Simulation summary

Crystal & Space group & System & expt. & Theory & Result \\
\hline
B3 MgTe & - & - & band gap = 3.6 eV & GLLB-SC & theoretical bandgap 4.38 eV \\
LuCu₅ & F4̄3m & neutral Vac_Cu (16-fold site), 24-atom host supercell, Lu-rich regime & - & PET-OMat-S (machine-learned potential) & defect formation enthalpy ΔHf 0.88 eV \\